ErPdTl (P-62m): theory against experiment

Volume: calculated: PBE 22.2 Å³/atom; r2SCAN 21.5 Å³/atom | lab: 21.24 Å³/atom (diffraction)